Calculated properties

With PBE, we obtain for Ta5Fe3Os2Sb5 (Imm2) a mean atomic volume of 19 Å³ per atom.

Calculations on Mg(SO$_3$F)$_2$·2H$_2$O (P2$_1$/c) with r2SCAN+rVV10 yield a ρ$_{calc}$ of 2.25 g/cm³, an energy relative to competing phases of 22 meV per atom and an energy of cohesion of 4.15 eV/atom.

Calculations on NaLuO$_2$ (R-3m) with PBEsol, quasi-harmonic to first order yield a mean linear thermal expansivity at 300 K calculated with the PBEsol functional of 15.2 ppm/°C, an average Grüneisen parameter at 300 K (PBEsol) of 1.48, a PBEsol temperature derivative of pressure at constant volume at 300 K of 3.98 MPa/K, a coefficient of linear thermal expansion parallel to the a axis at 300 K calculated with PBEsol of 10.7 ppm/°C, a PBEsol linear thermal expansion coefficient along the b axis at 300 K of 10.7 ppm/°C and an α$_c$ (300 K, PBEsol) of 24.1 ppm/°C.

Calculations on Sr$_2$Ca$_3$B$_3$N$_6$ (Fmmm) with r2SCAN+rVV10 yield a ρ$_{calc}$ of 3.34 g/cm³, an energy relative to competing phases of 18 meV per atom, an energy of cohesion of 5.47 eV/atom and a total density of states (TDOS) at E$_F$ of 0.41 per eV per atom.

With HSE06, we obtain for LaHfTaO$_6$ (Cm) a magnetization M of 0.0 μB per atom.

Calculations on SrZnBi2 (I4/mmm) with r2SCAN yield a calculated E$_g$ of 0.0 eV.

With r2SCAN+U, we obtain for Cs$_3$CoF$_6$ (C2/m) a ρ$_{calc}$ of 4.57 g/cm³ and an energy relative to competing phases of -12 meV per atom.

With r2SCAN+rVV10, we obtain for Cs$_2$TlTaS$_4$ (I-42m) a heat of formation of -1.3 eV/atom.

With DD-r2SCANH, we obtain for Be$_2$P$_3$O$_6$F$_7$ (R32) a DD-r²SCANH direct–fundamental gap difference E$_g$,dir − E$_g$ of 0.00 eV.

With r2SCAN, we obtain for PdUO$_4$ (P2$_1$/c) a magnetization M of 0.0 μB per atom.

Calculations on Rb$_2$NaSbBr$_6$ (Fm-3m) with HSEsol yield a mean atomic volume of 35 Å³ per atom.

With r2SCAN, we obtain for FeOsSi$_2$ (Fm-3m) a heat of formation of -0.3 eV/atom.

With r2SCAN, we obtain for Mg$_2$ZnMn$_3$O$_8$ (C2/m) (remark: the magnetic order is undecided) a largest atomic magnetic moment of 3.28 Bohr magnetons, a magnetisation μ$_{0M}$ of 0.00 T and an energetic preference for ferromagnetism over the lowest-lying alternative ordering of -0.6 meV per magnetic atom.

Calculations on Mn$_2$FeB$_2$ (P4/mbm) with r2SCAN yield a largest atomic magnetic moment of 2.37 Bohr magnetons, a magnetisation μ$_{0M}$ of 1.71 T, a magnitude of the spin polarisation P at the Fermi energy of 43 % and an energetic preference for ferromagnetism over the lowest-lying alternative ordering of 88 meV per magnetic atom.

With r2SCAN+D4, we obtain for LiH$_2$PO$_4$·H$_2$O (P1) a ρ$_{calc}$ of 2.09 g/cm³ and an energy relative to competing phases of 31 meV per atom.

Calculations on Co$_8$Pt (P-31m) with r2SCAN yield a magnetization M of 1.7 μB per atom.

With r2SCAN, we obtain for CaMnSi$_2$O$_6$ (C2) a ρ$_{calc}$ of 3.42 g/cm³, an energy relative to competing phases of 34 meV per atom and an energy of cohesion of 6.08 eV/atom. Measurements on CaMnSi2O6 (johannsenite, C2/c) find a density of 3.45 g/cm³.

With r2SCAN+rVV10, we obtain for NiTe2 (Pa-3) a mean atomic volume of 21 Å³ per atom. Experiment gives NiTe2 (P-3m1) a volume of 22.94 Å³/atom (diffraction).

Calculations on CaAu$_2$O$_4$ (I4$_1$/a) with PBE yield a magnetization M of 0.0 μB per atom.

Calculations on Cu$_5$Rh$_3$O$_8$ (R-3m) with r2SCAN yield a mean atomic volume of 11 Å³ per atom.

Calculations on ordered K$_{0.5}$Li$_{1.5}$S (P4/nmm) with r2SCAN+rVV10 yield a calculated E$_g$ of 4.0 eV.

Calculations on Ca$_2$SiSe$_4$ (Pnma) with HSEsol yield a magnetization M of 0.0 μB per atom.

Calculations on Rb$_2$AuSb (Cmcm) with HSEsol yield a heat of formation of -0.5 eV/atom.

With r2SCAN+U+rVV10, we obtain for K$_3$Mo$_2$O$_2$Cl$_8$ (Fmmm) a mean atomic volume of 26 Å³ per atom.

Calculations on LiScNiSi (F-43m) with PBE yield a calculated E$_g$ (direct) of 1.04 eV.

With HSE06, we obtain for Li4PbO4 (Cmcm) a calculated E$_g$ of 3.0 eV.

Calculations on Be2ScF7 (C2) with PBE0 yield a calculated E$_g$ of 10.2 eV.

With r2SCANh, we obtain for CsLiS (P4/nmm) a magnetization M of 0.0 μB per atom.

With r2SCAN, we obtain for ordered In$_{0.75}$Al$_{0.25}$N (Pmn2$_1$) a heat of formation of -0.5 eV/atom.

With r2SCAN, we obtain for ReAlSi (P4/nmm) a K$_0$ of 223 GPa.

With r2SCAN, we obtain for Ag$_5$PS$_4$Cl$_2$ (Amm2) a ρ$_{calc}$ of 4.94 g/cm³, an energy relative to competing phases of -10 meV per atom and an energy of cohesion of 3.08 eV/atom.

Calculations on Dy3HgC (Pm-3m) with PBE yield a ρ$_{calc}$ of 9.90 g/cm³, an energy relative to competing phases of -4 meV per atom and a total density of states (TDOS) at E$_F$ of 1.31 per eV per atom.